Computed values

Formula	Symmetry	Functional	Remark	Enthalpy of formation [eV/atom]	experimental value
rhombohedral Pt3Cu2	R-3m, no. 166	DFT (r2SCAN)	-	-0.15	-
trigonal AlSnSb	P-3m1, no. 164	BLYP	-	-0.17	-
GdCoPbSi2	Ama2	DFT (r2SCAN)	doubtful: it includes the strain energy of another functional's geometry	-0.28	-
tetragonal Hf2FeSi	I-4m2, no. 119	TM	doubtful: it includes the strain energy of another functional's geometry	-0.60	-
hexagonal Al3Y3AgCuZn	P-6, no. 174	DFT (r2SCAN)	-	-0.51	-
RbN3	R-3m	MACE-MPA-0 (machine-learned potential)	-	-0.20	RbN3 (I4/mcm): formation enthalpy -3.766 kJ/mol (298.15 K, National Bureau of Standards evaluation of thermochemical measurements)
tetragonal SnZn4SeTe4	I4/mmm, no. 139	DFT (PBEsol)	-	-0.22	-
hexagonal Ni2B3	P6_3/mmc, no. 194	DFT (LDA)	-	-0.02	-